Simulation summary

RbAu3Se2 in P-3m1, no. 164 (+2.4% equibiaxial strain in (0001)) was studied in DFT-PBEsol, where its static dielectric constant ε0 equals 11.2. SnPbSi2Ge4 in Pm was studied in DFT-r2SCAN, where its theoretical Eg equals 0.00 eV. zinc-blende ZnS was studied in PBEsol+U, where its cell volume per atom equals 18.4 Å^3/atom. Experimentally, it has a volume of 19.09 Å³/atom (diffraction). Fe6PtCo in P4/mmm (+3% biaxial strain in the (110) plane, other dimensions held) was studied in MACE-MPA-0 (machine-learned potential), where its strain energy per atom equals 28.92 meV per atom and its average in-plane stress (σxx + σyy)/2 (tensile > 0) equals 11.61 GPa.